Ge$_{3}$C (No. 44) was studied in LDA, where its electronic DOS in a window of about ±0.4 eV centered on the Fermi energy equals 0.119 states/eV per atom.

SrN$_{6}$ (No. 70) (external pressure of 2.5 GPa) was studied in MN12-SX, where its computed electronic band gap equals 5.0 eV.

PbCdSn2Sb4 (I-4) (+1.6% biaxial strain in the (001) plane) was studied in PET-OMat-S (machine-learned potential), where its lowest q = 0 optical phonon frequency ν$_{opt}$ (minus sign if imaginary) equals 19.44 1/cm.

Within r²SCAN+D4, ordered AlP$_{0.875}$As$_{0.125}$ (No. 216) is found to have a CBM effective mass of 0.31 m_e.

In the lab, unstrained Mg2Si (Fm-3m) shows a highest zone-centre phonon of 267 cm⁻¹ (at 300 K). Within PET-OMAD-S (machine-learned potential), dimagnesium silicide (No. 225) (+3% biaxial (110) strain at constant perpendicular cell length) (remark: without LO-TO splitting) is found to have a highest Γ-point phonon frequency of 263 1/cm.

Within r²SCAN+SOC, Bi$_{2}$Sc$_{4}$AsTe (No. 65) is found to have a cell volume per atom of 25 Å³/atom.

Within HSE06, Ti4Pt4In2BiSb (I-4) is found to have a cell volume per atom of 20 Å³/atom.

When unstrained GeO2 (hexagonal, quartz type, P3121) is measured, the band gap is 6.6 eV. Within HSE06, quartz-type germanium oxide (uniaxially strained by +1.6% along [1-100]) is found to have a computed electronic band gap of 5.5 eV.

tantalum(V) oxide (No. 65) (external pressure of 6 GPa) was studied in r2SCAN (remark: without LO-TO splitting), where its highest Γ-point phonon frequency equals 900 1/cm.

Si7Ge (P-43m) was studied in r2SCAN, where its mean κ$_{lat}$ (T = 300 K) equals 69.76 W/(m K) and its isotropic average of the lattice thermal conductivity tensor at 300 K in the absence of isotopic disorder equals 77.91 W/(m K).

In the lab, TaIr (Pmma) shows a volume of 15.47 Å³/atom (diffraction). TaIr (P4/mmm) was studied in PBEsol, where its cell volume per atom equals 16 Å³/atom.

When unstrained PtS2 (P-3m1) is measured, the volume is 18.26 Å³/atom (diffraction). Within optB88-vdW, 1T-platinum(IV) sulfide (under biaxial strain of -3% in the (10-10) plane) is found to have a cell volume per atom of 18 Å³/atom.

Within PBEsol, Hg$_{4}$Cd$_{2}$Se$_{3}$S$_{3}$ (No. 1) is found to have a lowest q = 0 optical phonon frequency ν$_{opt}$ (minus sign if imaginary) of 23.23 1/cm.

ScMg3 (P63/mmc) was studied in r²SCAN+rVV10, where its formation enthalpy equals 0.0 eV per atom.

antifluorite magnesium methanide (+3% biaxial (001) strain at constant perpendicular cell length) was studied in BLYP (remark: doubtful), where its average electronic part of the relative permittivity equals 9.237 and its static refractive index n(0) averaged over directions equals 3.039.

Within r2SCAN, BeZn3SeTe3 (Pmm2) is found to have a static relative permittivity of 10.